Computed values

Crystal  Space group  System  measured  Functional  Remark  Result
Fe1 Nb1 O6 Pb2  #225  +1.6% axial strain in the [110] direction  unstrained PbFe0.5Nb0.5O3 (alloy, rhombohedral perovskite, R3): ordered moment = 0.8 μB (polycrystal, for Fe, 77 K, neutron diffraction)  PBEsol  not the ground state  spin polarization near the Fermi level 0.72 %; highest spin magnetic moment among all atomic sites 3.882 Bohr magnetons; E(ε) − E(0) 1.489 meV/atom; σ (uniaxial, tension positive) 2.646 GPa
Mn5 Ni1  #38  -  -  BEEF-vdW  -  average DOS within approximately ±0.2 eV of the Fermi level 1.352 states/eV per atom
C16H22Br6F2N2Sn  #2  -  -  r2SCAN+D3(BJ)  -  formation energy -0.38 eV atom⁻¹
Ge4 Pd3 Sr2 Zn1  #115  -  -  PBEsol  -  mean atomic volume 19.4 Å³ per atom
Ga1 Mg1  #12  -  Ga1 Mg1 (I41/a): formation enthalpy = -21.07 kJ/mol (derived from measured fusion and liquid mixing enthalpies, fusion and mixing calorimetry)  vdW-DF-cx  -  formation energy -0.13 eV atom⁻¹
Ca8 Cd1 Ga1 Zn6  #65  -  -  r2SCAN  -  average DOS within approximately ±0.4 eV of the Fermi level 0.601 states/eV per atom
K2PtF6 (potassium hexafluoroplatinate)  #164  -  -  rev-vdW-DF2  -  calculated E_gap 2.49 eV
tetragonal copper cadmium germanium selenide  -  (100) biaxial strain, ε = -3%  -  HSE06  -  mean atomic volume 22.8 Å³ per atom
Au1 Ga2 Ni1 Zn4  #123  -  -  SevenNet-l3i5 (machine-learned potential)  -  mean atomic volume 15.4 Å³ per atom
Ag2 Ca2 S1 Se4 Zr1  #8  in the unit cell of Sr2Ag2ZrSe4S  -  HSE06  -  calculated E_gap 1.37 eV
C1 Ge2 Mo1 W1 Y2  #8  in the unit cell of Y2WMoSi2C  -  r2SCAN  -  average DOS within approximately ±0.2 eV of the Fermi level 0.232 states/eV per atom
La6Bi3PSe2  C2/m  -  -  MS-PBEl  -  calculated E_gap 0.00 eV
cubic perovskite caesium lead bromide  -  -  volume = 40.45 Å³/atom (diffraction)  r2SCAN  -  mean atomic volume 42.0 Å³ per atom
Hf1 S8 Sn2 V1  #156  AFM, alternating (0001) planes  -  HSE06+D3(BJ)  -  mean atomic volume 20.5 Å³ per atom
C28H26N4S4  P-1  at 4.5 GPa  C28H26N4S4 (P-1) at ambient pressure: volume = 10.55 Å³/atom (133 K, diffraction)  rVV10  doubtful: the cell isn't fully relaxed  mean atomic volume 8.4 Å³ per atom
Nb1 O6 Pb2 Sc1  #38  -  -  PBEsol  -  speed of sound (shear waves, polycrystal) 2.503 km s⁻¹; θD^el 347.9 K